DFT results

PBE run on InGaO3 (Cm, monoclinic), -1% strain applied along the [010] axis finished: directionally averaged hole effective mass (harmonic mean) = 1.942 m_0
r2SCAN+D3(BJ) run on MnC2O6 (P21/c) finished: lattice parameter a = 4.705 Å, b lattice parameter = 6.711 Å, lattice parameter c = 7.719 Å, crystallographic density D_x = 2.421 g cm⁻³, avg. NN distance r_NN = 1.351 Å, interaxial angle β in the conventional cell = 100.0 deg
r2SCAN+D4 run on magnesium silicon phosphide (Pna21, orthorhombic) finished: atomic volume = 20.7 Å^3/atom; vs experiment: MgSiP2 (I-42d): volume = 20.65 Å³/atom (diffraction)
PBE run on scandium(III) oxide (P6/mmm, hexagonal) finished: crystallographic density D_x = 3.048 g cm⁻³, avg. NN distance r_NN = 2.134 Å, lattice parameter a = 5.544 Å, lattice parameter c = 2.822 Å, avg. NN distance at the Sc site (6 neighbors) = 2.134 Å; vs experiment: Sc2O3 (Ia-3): density = 3.86 g/cm³ (calculated theoretical (pore-free) density)
PBEsol run on vanadia (I4/mmm, tetragonal), at p = 16 GPa finished: change in cell volume = -10.44 %
PBE run on Hf2S3Se, two-dimensional (2D) nanosheet, in-plane uniaxial ε = +1.5%, ⊥ shortest lattice translation finished: ionization potential = 6.01 eV
PBE run on PdNi3Ge4 (Pm, monoclinic) finished: distance from nickel to the closest atom in its first coordination shell = 2.332 Å, longest Ni–neighbour distance in the first coordination sphere = 2.893 Å
PBE run on Ir2B3 (C2/m), +1.5% uniaxial strain along [001] finished: mean density of states in a window of roughly ±0.2 eV centred on E_F = 0.315 states/eV per atom
PBE run on Na2AlInSi4O12 (C2, monoclinic) finished: directionally averaged hole effective mass (harmonic mean) = 2.721 m_0
WC run on magnesia (P42/mnm, tetragonal) finished: atomic volume = 12.7 Å^3/atom; vs experiment: MgO (Fm-3m): volume = 9.34 Å³/atom (diffraction)
PBE0@PBE run on caesium hexafluorobromate (R-3, rhombohedral), -2.25% uniaxial deformation along [0001], cell otherwise fixed finished: calculated electronic band gap = 6.14 eV
PBE run on BiGaAsSb (R3m) finished: calculated electronic band gap = 0.00 eV
PBE run on V4Ni4PbSi3 (P-43m, cubic) finished: atomic volume = 14.8 Å^3/atom
MACE-MPA-0 (machine-learned potential) run on Pb2ZrSiO6 (Amm2, orthorhombic) finished: heat of formation = -2.39 eV per atom
PBEsol run on ZnP2O6 (Cc), +2% uniaxial strain along [100] finished: m_e* = 0.52 m_0
PBE run on WAs2 (C2/m) finished: lattice parameter a = 9.171 Å, b lattice parameter = 3.353 Å, lattice parameter c = 7.749 Å, crystallographic density D_x = 10.65 g cm⁻³, avg. NN distance r_NN = 2.569 Å, interaxial angle β in the conventional cell = 119.2 deg; vs experiment: a = 9.079, b = 3.318, c = 7.692 Å (on the paper's own axes)
MACE-MPA-0 (machine-learned potential) run on TiBiRu2O6 (R3, rhombohedral), (11-20) in-plane biaxial strain of +3% finished: atomic volume = 12.0 Å^3/atom
r2SCAN run on L10 CoPt (P4/mmm), spins ferromagnetic finished: net magnetization = 1.21 μ_B/atom; vs experiment: CoPt (P4/mmm): net moment = 1.2 μB/atom
PET-MAD-S 1.6 (machine-learned potential) run on Ge5Si3 (P3m1, trigonal), at p = 4 GPa (remark: without LO-TO splitting) finished: ω_max(Γ) = 503 1/cm
PET-OMat-S (machine-learned potential) run on Ga8P5As2Sb (R3m, rhombohedral) finished: minimum optical phonon frequency ω_min at the Γ point (imaginary modes negative) = 32.54 1/cm
r2SCAN run on Mg2ZnO3 (P-3m1, trigonal) finished: atomic volume = 11.1 Å^3/atom
r2SCAN run on Sn2SiGeO8 (Imm2) finished: heat of formation = -2.05 eV per atom
PBE run on wurtzite gallium(III) nitride finished: Debye temperature derived from elastic moduli = 606.5 K; vs experiment: Debye temperature = 600 K (298 K)
PBE run on Zr6GaSn (P-6m2, hexagonal) finished: crystallographic density D_x = 7.056 g cm⁻³, avg. NN distance r_NN = 3.082 Å, lattice parameter a = 6.234 Å, lattice parameter c = 5.145 Å, avg. NN distance at the Zr site (12 neighbors) = 3.131 Å
WC run on Na2TaNbO6 (R3, rhombohedral), at p = 4 GPa finished: atomic volume = 11.6 Å^3/atom
r2SCAN run on HfWO4 (Pc), at 7.5 GPa finished: mean density of states in a window of roughly ±0.4 eV centred on E_F = 0.299 states/eV per atom
HSE06@PBE run on CaSnZr2O6 (P4/mmm, tetragonal), in the PbSnZr2O6 lattice finished: calculated electronic band gap = 3.95 eV
r2SCAN run on KBiHfTiO6 (F-43m, cubic) finished: calculated electronic band gap = 1.65 eV
r2SCAN run on TiCoNiSi6 (P3m1, trigonal) finished: mean density of states in a window of roughly ±0.2 eV centred on E_F = 0.226 states/eV per atom
rigid-ion Morse (force field) run on Zr6TiGeO16 (C2), -1.2% biaxial strain in the (001) plane finished: ΔE vs. the undeformed cell = 4.919 meV per atom, mean in-plane normal stress in the tension-positive convention = -5.395 GPa
PBE run on Ba2ZnSeO6 (Fm-3m, cubic) finished: minimum optical phonon frequency ω_min at the Γ point (imaginary modes negative) = 102.4 1/cm
HSE06@PBE run on SnGe3TeSe3 (Pm) finished: calculated minimum direct band gap = 1.130 eV